Calculations on Ba3Sr3S2Se4 (space group C2) with r2SCAN yield an avg. distance from Ba to its 6 NNs of 3.240 angstrom and an avg. distance from Sr to its 6 NNs of 3.153 angstrom.
Calculations on Ni2AuPb (space group P4/mmm) with HSE12s yield a near-Fermi-level density of states (DOS, window half-width ≈ 0.2 eV) of 0.305 states/eV per atom and an average Fermi velocity of 6.885 10⁵ m/s.
With LDA, we obtain for PbGe9Si2 (space group P3m1) an E_f of 0.1 eV atom⁻¹.
With PET-OMat-S (machine-learned potential), we obtain for Mg4SSe2Te (space group P-4m2) (remark: without LO-TO splitting) a highest optical phonon frequency at Γ of 330 cm⁻¹.
Calculations on ordered SrSe0.2S0.6Te0.2 (space group Cm) with WC (remark: doubtful: it includes the strain energy of another functional's geometry) yield an E_f of -2.1 eV atom⁻¹.
With DSH, we obtain for zinc blende ZnSe (space group F-43m) a computed min. direct gap of 2.841 eV. Measurements on ZnSe (F-43m) find a band gap of 2.7 eV (bulk).
With HSE06, we obtain for SiO2 (space group R32) (under an applied pressure of 20 GPa) a computed min. direct gap of 6.937 eV. Experiment gives SiO2 (P42/mnm) at ambient pressure an optical gap of 8.75 eV (single crystal, 290 K, optical absorption threshold).
Calculations on PdPtIn2 (space group Fm-3m) with LDA yield a V/N of 17 A^3/atom.
Calculations on LiH (space group R3m) with rev-vdW-DF2 yield a V/N of 8 A^3/atom. As measured, LiH (Fm-3m) has a volume of 8.16 Å³/atom (diffraction).
Calculations on ordered PbSi1.5Ge2.5 (space group R3m) with r2SCAN yield a near-Fermi-level density of states (DOS, window half-width ≈ 0.2 eV) of 0.104 states/eV per atom.
With PBEsol, we obtain for In5Ga2P7 (space group I-4m2) a V/N of 24 A^3/atom.
With r2SCAN, we obtain for ordered In2Si1.5Ge0.5O7 (space group P1) (remark: doubtful: the cell isn't fully relaxed) a computed energy gap of 3.3 eV.
With PBEsol, we obtain for YB2 (space group I4/mmm) (remark: without LO-TO splitting) a highest optical phonon frequency at Γ of 1071 cm⁻¹.
With rev-vdW-DF2, we obtain for MgRh3B (space group Amm2) a near-Fermi-level density of states (DOS, window half-width ≈ 0.2 eV) of 0.720 states/eV per atom.
With HSE06, we obtain for CuHgInTe3 (space group Cm) a computed energy gap of 0.5 eV.
Calculations on ScHfSn (space group P4/nmm) with HSE06 (remark: without LO-TO splitting) yield a highest optical phonon frequency at Γ of 201 cm⁻¹.
With PBEsol, we obtain for MgRhCu2 (space group I-4m2) (remark: without LO-TO splitting) a highest optical phonon frequency at Γ of 326 cm⁻¹.
Calculations on Rb2CaZnF6 (space group Fm-3m) with rev-vdW-DF2 yield an E_f of -3.1 eV atom⁻¹.
Calculations on BaHfSiO5 (space group C2/c) with PBEsol (remark: doubtful: two programs disagree under PBEsol) yield a reciprocal of the direction-averaged inverse hole effective mass of 1.449 m₀.
Calculations on Pb2Nb2O7 (space group Cmc21) with BLYP (remark: doubtful: it includes the strain energy of another functional's geometry) yield an E_f of -2.3 eV atom⁻¹.
Calculations on ordered Sr3As0.5P1.5 (space group Cm) with HSE06 (remark: doubtful: it relaxed to a cell whose proportions differ from the given one's by over 8%) yield a V/N of 32 A^3/atom.
With PBEsol+DMFT, we obtain for Ti2Mo2C3 (space group C2/m) (+0.75% (001) biaxial strain) a max. long-lived d moment (PM state) of 0.109 Bohr magnetons, a largest unscreened (instantaneous) d-shell local moment of 1.737 Bohr magnetons and a quasiparticle mass enhancement of 1.097.
With MACE-MPA-0 (machine-learned potential), we obtain for AlB2-type CrB2 (under +1.5% shear between [1-100] and [11-20]) (remark: without LO-TO splitting) a highest optical phonon frequency at Γ of 929 cm⁻¹.
With r2SCAN, we obtain for ordered FrMnBr2.5Cl0.5 (space group Amm2) (remark: not the ground state) an electron band mass of 1.56 m₀.
With r2SCAN, we obtain for Zr2MoPt (space group Fm-3m) a near-Fermi-level density of states (DOS, window half-width ≈ 0.2 eV) of 0.380 states/eV per atom, an average Fermi velocity of 4.416 10⁵ m/s, a direction-averaged Drude plasma frequency of 3.709 eV and a ρ × λ (directional average) of 18.54 10⁻¹⁶ Ω m².
Calculations on KSbS2 (space group C2/c) (-0.75% uniaxial strain along [010]) with PBEsol yield a wavenumber of the lowest-lying optical phonon at the Brillouin zone centre (negative if imaginary) of 54.12 cm⁻¹, an average lattice thermal conductivity at 300 K of 1.340 W/m·K and a κ_l,avg (300 K, no isotope scattering) of 1.344 W/m·K. In the lab, unstrained KSbS2 (C2/c) shows a thermal conductivity of 1.58 W/(m K) (300 K).
Calculations on Ru2Al3 (space group I4/mmm) (under +1.12% shear between [100] and [001]) with HSE06 yield a computed energy gap of 0.0 eV.
Calculations on Zn2SnGeAs4 (space group I-4) with r2SCAN yield a density of 5.401 g/cm³, an average nearest-neighbor distance ⟨d_NN⟩ of 2.472 angstrom, a lattice parameter along the a axis of 5.768 angstrom, a lattice constant c of 11.49 angstrom and a mean bond length between the Zn site and its 4 nearest neighbours of 2.461 angstrom.
With PBEsol, we obtain for SnCdSeTe (space group Pm) (at the lattice parameters of SnZnSeTe) an average nearest-neighbor distance ⟨d_NN⟩ of 2.793 angstrom and a mean bond length between the Cd site and its 3 nearest neighbours of 2.874 angstrom.
With r2SCAN, we obtain for Zr7Mo (space group P4/mmm) a V/N of 22 A^3/atom.
With PET-OMAD-S (machine-learned potential), we obtain for BeCdSi2P4 (space group I-4) an E_f of -0.3 eV atom⁻¹.
With PBEsol, we obtain for CoMoN2 (space group P63/mmc) (remark: without LO-TO splitting) a highest optical phonon frequency at Γ of 655 cm⁻¹.